SmBi(PO4)2 in P21 / HSE06 (remark: 4f levels left out) / computed band gap: 6.04 eV
ThGeO4 in I41/a / r2SCAN / density: 7.99 g/cm³ / energy above competing phases: -8 meV/atom / cohesive energy: 6.55 eV/atom [experiment: density = 7.98 g/cm³ (scheelite (α), directly measured density)]
BaO in P4/nmm / r2SCAN / density: 6.21 g/cm³ / energy above competing phases: 110 meV/atom / cohesive energy: 5.09 eV/atom [experiment: BaO (Fm-3m): density = 5.992 g/cm³, cohesive energy = 235 kcal/mol, or 5.095 eV per atom (atomization energy per formula unit)]
YCl3 in P63/m / r2SCAN+rVV10 / change of the mean refractive index with pressure: 18.95 10⁻³ per GPa / largest stress-optic coefficient: 9.18 per TPa / largest acousto-optic figure of merit for longitudinal sound: 11.7 10⁻¹⁵ s³/kg / largest Brillouin figure n⁷p²/ρv: 290.6 10⁻⁹ m² s/kg
TiAl3-type Pd3Tl in I4/mmm / PBEsol with the coupling to phonons / Sommerfeld coefficient γ: 3.96 mJ/(mol K²)
Cu2NiSiO5 in C2/m / r2SCAN+U / volume: 11.2 Å³ per atom
Na2Ti5O11 in C2/m / r2SCAN / volume: 11.9 Å³ per atom
Sc2HfSe4 in I4/mmm / PBEsol / density: 6.49 g/cm³ / states at Fermi level: 0.42 per eV per atom
NbIrAs in Pnma / PBE / energy of formation: -0.41 eV per atom
HfTiCl4 in Pmmn / r2SCAN+rVV10 / energy of formation: -1.87 eV per atom
LiAlCl4 in Pmn21 / time-dependent LDA / main peak of electron energy loss by TDDFT: 19.7 eV
Rb2CdGe4 in Imm2 / r2SCAN+rVV10 / net moment: 0.00 μB per atom
Ba4CdSi6 in P-6m2 / PBE / energy of formation: -0.37 eV per atom
AsP in R3m / r2SCAN / net moment: 0.00 μB per atom
YHPo in P-6m2, temperature: 300, bands: hse06, doping: 19 / Boltzmann transport at a constant relaxation time (r2SCAN's bands fitted to HSE06's, without spin-orbit coupling) / Seebeck coefficient with 10¹⁹ electrons per cm³ at 300 K from the bands alone: -221 μV/K / conductivity mass with 10¹⁹ electrons per cm³ at 300 K: 0.26 mₑ / complexity factor with 10¹⁹ electrons per cm³ at 300 K: 3.0 / peak power factor with electrons at 300 K for 10 fs: 39.7 μW/(cm K²) / peak power factor with electrons at 300 K for 10 fs along the best axis: 60.1 μW/(cm K²) / ratio of the best axis's peak power factor with electrons at 300 K to the worst axis's at that doping: 1.8
ZnHf(BO3)2 in R-3 / PBEsol, quasi-harmonic to first order / mean linear thermal expansion at 300 K by PBEsol: 7.1 10⁻⁶/K / mean linear thermal expansion from 300 to 1000 K by PBEsol: 8.4 10⁻⁶/K / mean Grüneisen parameter at 300 K by PBEsol: 1.18
marcasite FeS2 / r2SCAN / share of the lattice thermal conductivity in r2SCAN at 300 K that is left in grains of 50 nm: 45 %
ZrCu2 in P6/mmm / a learned potential, at 300 K with vibrations, on a structure that the potential relaxed and DFT didn't / volume at 300 K with vibrations by a learned potential: 15.27 Å³ per atom
CuZn in P213, wavelength: 633, thickness: 10 / PBEsol, from the optical spectrum / plasma energy of the free electrons: 8.10 eV
Zn3WN4 in P-43m / r2SCAN / computed band gap: 2.27 eV [experiment: Zn3WN4 (Pmn21): band gap = 4.0 eV (powder, diffuse reflectance)]
elpasolite Cs2NaLaCl6 / r2SCAN, of the electrons alone / birefringence: 0.000 / refractive index: 1.630
Li2MgZn in F-43m / anisotropic Eliashberg theory in PBEsol / superconducting temperature by anisotropic Eliashberg theory: 0.4 K
Sb2O3 in Ama2 / HSE06 / computed band gap: 4.11 eV [experiment: Sb2O3 (phase not stated): band gap = 4.2 eV]
NaCl-type ThGe / r2SCAN+rVV10 / net moment: 0.00 μB per atom